Simulation summary

r²SCAN gives Cu3AgCo3 (space group No. 107) a net moment of 0.77 μB/atom. PBEsol predicts that Fe3V (space group No. 139) (remark: doubtful) has a density of states within about 0.2 eV of the Fermi level of 0.837 states/eV per atom, a mean Fermi velocity of 3.442 10⁵ m/s, a spin polarisation near the Fermi level of -44.07 % and a largest spin moment on one atom of 2.163 μB. r²SCAN predicts that Ga5Sb2AsS3 (space group No. 25) has a mean electron mass of 0.22 m_e. LDA gives Al2AgCuTe4 (space group No. 5) a calculated band gap of 0.91 eV. r²SCAN gives SrSbAsO6 (space group P312) a lattice constant a of 5.091 Å, a lattice constant c of 5.426 Å, a density of 5.184 g/cm³, a mean distance to the nearest neighbour of 1.942 Å, a shortest distance from Sb to its first shell of neighbours of 1.988 Å and a longest distance from Sb to its first shell of neighbours of 1.988 Å. PBEsol gives VMo3WC5 (space group No. 38) a volume of 10.0 Å³/atom. SOGGA11 gives Pd3InSn2 (space group P-6m2) (at 2 GPa) a density of states within about 0.2 eV of the Fermi level of 0.472 states/eV per atom. PBEsol predicts that Zn3AuAl2 (space group No. 166) (on the lattice of Mg2AuZn3) has a density of states within about 0.2 eV of the Fermi level of 0.381 states/eV per atom. AM05 gives Ti (space group No. 191) a calculated band gap of 0.00 eV. Experimentally, Ti (P63/mmc) has a band gap of 0 eV (a metal, no gap). TASK gives Mo2ZrO8 (space group No. 12) a calculated smallest direct gap of 3.898 eV. HSE06+D3(BJ) gives HfZrSe10 (space group Amm2) (-2.4% biaxial strain in the (001) plane) an energy relative to the unstrained cell of 13.25 meV/atom and a mean in-plane stress, positive in tension of -3.812 GPa. PBEsol gives SnCdCu2Se4 (space group No. 5) a calculated band gap of 0.00 eV. Experiment gives SnCdCu2Se4 (I-42m) a band gap of 0.9 eV. PBEsol gives Au2Ta (space group No. 71) a volume of 16.8 Å³/atom. HSE06+D3 gives C6H6In2F2Se4 (space group No. 2) (at 1 GPa) a density of 3.451 g/cm³, a mean distance to the nearest neighbour of 1.431 Å and a mean distance from the Se site to its first shell of neighbours of 1.471 Å. PET-MAD-S 1.6+D3(BJ) (machine-learned potential) gives MgSr2I6 (space group No. 12) a volume of 41.4 Å³/atom. SevenNet-0 (machine-learned potential) gives Be3Hg2Se5 (space group No. 160) a shear modulus (Hill average) of 17.13 GPa, a Young's modulus (Hill average) of 46.85 GPa, an elastic constant C11 of 83.22 GPa, an elastic constant C12 of 43.31 GPa, an elastic constant C13 of 41.24 GPa and an elastic constant C33 of 118.7 GPa. r2SCANh predicts that AlN (space group No. 225) (+0.75% uniaxial strain along [001]) has a calculated smallest direct gap of 7.312 eV. Experimentally, AlN (F-43m) has a smallest direct gap of 5.93 eV (film, spectroscopic ellipsometry). LDA predicts that TiSiO4 (space group No. 47) has a hole mass (harmonic mean over directions) of 2.000 m_e. r²SCAN predicts that Ru3SrBa2O9 (space group No. 166) (at 1.5 GPa) has a lattice constant a of 5.671 Å, a lattice constant c of 21.45 Å, a density of 6.750 g/cm³, a mean distance to the nearest neighbour of 2.150 Å, a shortest distance from Sr to its first shell of neighbours of 2.835 Å and a longest distance from Sr to its first shell of neighbours of 2.870 Å. r²SCAN predicts that ordered RuNi3Si1.5Ge0.5 (space group No. 6) (+1% biaxial strain in the (100) plane, other dimensions held) has a mean distance to the nearest neighbour of 2.314 Å, a shortest distance from Si to its first shell of neighbours of 2.252 Å and a longest distance from Si to its first shell of neighbours of 2.584 Å. r²SCAN predicts that A15 V3Pb (space group Pm-3n) (remark: without LO-TO splitting) has a top optical phonon of 238 cm-1. HSE06 gives Ni3RuY4 (space group No. 139) (-0.75% biaxial strain in the (001) plane) a calculated band gap of 0.00 eV. r²SCAN predicts that CdSnGeO5 (space group C2/c) has a lattice constant a of 6.804 Å, a lattice constant b of 8.968 Å, a lattice constant c of 7.352 Å, a density of 6.218 g/cm³, a mean distance to the nearest neighbour of 1.873 Å and a β of the conventional cell of 114.0 °. r²SCAN predicts that Mo3Ba2O8 (space group No. 12) has a density of states within about 0.4 eV of the Fermi level of 0.245 states/eV per atom, a spin polarisation near the Fermi level of 99.05 % and a largest spin moment on one atom of 2.136 μB. PBEsol gives W7Ti2 (space group No. 164) (+2.4% uniaxial strain along [1-100]) a volume of 15.7 Å³/atom. r²SCAN predicts that Pb3S2Br2 (space group No. 12) has a calculated smallest direct gap of 1.747 eV. PBEsol+DMFT gives TiPdHg2 (space group P4/mmm) (remark: not the ground state) a largest lasting moment of a d shell in the paramagnet of 1.440 μB, a largest instantaneous moment of a d shell of 2.112 μB and a mass enhancement of the quasiparticles of 2.292. PBEsol predicts that Rb2I3BrF2 (space group No. 63) (Amm2 order with 50% unlike pairs) (remark: doubtful) has a mean electronic relative permittivity of 3.660 and a long-wavelength refractive index (mean over directions) of 1.913. PET-MAD-S 1.6 (machine-learned potential) predicts that Pb3CdS4 (space group P4/mmm) has a lowest optical phonon at the zone centre (negative if imaginary) of -59.40 cm⁻¹. r²SCAN predicts that Ag4Nb (space group No. 166) has a density of states within about 0.2 eV of the Fermi level of 0.493 states/eV per atom. rMS-RPBEl predicts that NiCo2Ir12 (space group No. 87) has a density of states within about 0.4 eV of the Fermi level of 0.987 states/eV per atom, a spin polarisation near the Fermi level of -0.92 % and a largest spin moment on one atom of 1.666 μB. MACE-MPA-0 (machine-learned potential) predicts that VTiGe (space group No. 139) has a shear modulus (Hill average) of 76.81 GPa, a Young's modulus (Hill average) of 197.1 GPa, an elastic constant C11 of 212.1 GPa, an elastic constant C12 of 150.5 GPa, an elastic constant C13 of 86.33 GPa and an elastic constant C33 of 290.1 GPa.